Simulation summary

[r²SCAN, corrected for spin-orbit coupling] K3SmGa3B12S12I [P6_322] (remark: 4f levels left out): calculated band gap = 2.77 eV [measured: optical gap 2.35 eV (diffuse reflectance)]
[PBE+D3] VCo3 [P6_3/mmc]: net moment = 0.00 μB per atom
[DD-r²SCANH with spin-orbit coupling] CsBiGeS4 [P2_1/c], on the r2SCAN+rVV10 structure: calculated band gap = 2.62 eV [measured: CsBiGeS4 (monoclinic): band gap 2.28 eV]
[HSE06+D3] Sr3Cu2Sc2O5S2 [I4/mmm]: lattice constant a = 4.030 Å, lattice constant c = 25.325 Å [measured: a = 4.07, c = 26.02 Å (powder X-ray diffraction)]
[HSEsol] alpha′-NaV2O5: calculated band gap = 1.58 eV [measured: optical gap 0.9 eV (single crystal, 300 K, ellipsometry)]
[r²SCANh] chalcocyanite (copper sulfate) (remark: in its own antiferromagnetic order): net moment = 0.00 μB per atom
[BLYP] dhcp lanthanum: lattice constant a = 3.859 Å, lattice constant c = 12.392 Å [measured: a = 3.75 Å (hcp, 298 K)]
[HSEsol] pyrochlore lanthanum hafnate (remark: the highest polar mode's): TO phonon at Γ = 512 cm⁻¹
[r²SCANh] perovskite strontium germanate: elastic constant C33 = 346 GPa, elastic constant C44 = 169 GPa, elastic constant C66 = 169 GPa
[revPBE] cattierite (cobalt disulfide): elastic constant C33 = 197 GPa, elastic constant C44 = 69.2 GPa, elastic constant C66 = 69.2 GPa
[LC-ωPBE] perovskite samarium scandate, on the r2SCAN structure (remark: 4f levels left out): calculated band gap = 11.81 eV [measured: SmScO3 (Pnma): optical gap 5.55 eV (from extrapolating the direct absorption edge, at an unstated temperature, by spectroscopic ellipsometry, on a film)]
[CAM-B3LYP] Bi12TiO20 [I23], on the r2SCAN structure: calculated band gap = 6.35 eV [measured: band gap 3.1 eV (optical absorption edge)]
[DFT (r2SCAN)] B2 TiCo [Pm-3m]: elastic constant C33 = 281 GPa, elastic constant C44 = 91.9 GPa, elastic constant C66 = 91.9 GPa [measured: C44 68 GPa (rectangular parallelepiped resonance)]
[r²SCANh] ZnTe [F-43m]: volume = 28.6 Å³ per atom [measured: volume 28.22 Å³/atom (diffraction)]
[SCAN] C15 YIr2 [Fd-3m]: volume = 17.5 Å³ per atom [measured: volume 17.58 Å³/atom (diffraction)]
[AM05] α-scandium: spin moment of Sc = 0.00 μB
[PBE+D3] BeAlSiO4(OH) [P2_1/c]: bulk modulus = 146 GPa [measured: bulk modulus 159 GPa (euclase, single crystal, isothermal, pressure derivative assumed 4, static compression)]
[DFT (r2SCAN)] YAu2 [I4/mmm]: energy of formation = -0.92 eV per atom [measured: formation enthalpy -253.8 kJ/mol (high-temperature direct synthesis calorimetry)]
[HSE06+D3] wurtzite ZnO [P63mc]: static permittivity = 8.1 [measured: static permittivity 8.8 (longitudinal-mode transducer)]
[DFT-LDA] rhombohedral bismuth ferrite [R3c]: spin moment of Fe = 3.18 μB [measured: ordered moment 3.75 μB (R3c, for Fe)]
[PBE0] diopside (calcium magnesium metasilicate) [C2/c]: elastic constant C33 = 276 GPa, elastic constant C44 = 80.2 GPa, elastic constant C66 = 69.9 GPa
[r²SCAN+rVV10] CeSn3 [Pm-3m]: cohesive energy = 4.26 eV per atom
[vdW-DF3-opt2] MnP-type platinum monogermanide: lattice constant a = 5.799 Å, lattice constant b = 3.730 Å, lattice constant c = 6.132 Å [measured: a = 5.75, b = 3.72, c = 6.11 Å (powder, X-ray diffraction, on the paper's own axes)]
[optB86b-vdW] rutile iron(II) fluoride [P4_2/mnm]: elastic constant C33 = 169 GPa, elastic constant C44 = 33.4 GPa, elastic constant C66 = 75.1 GPa [measured: C33 173.2 GPa (298 K)]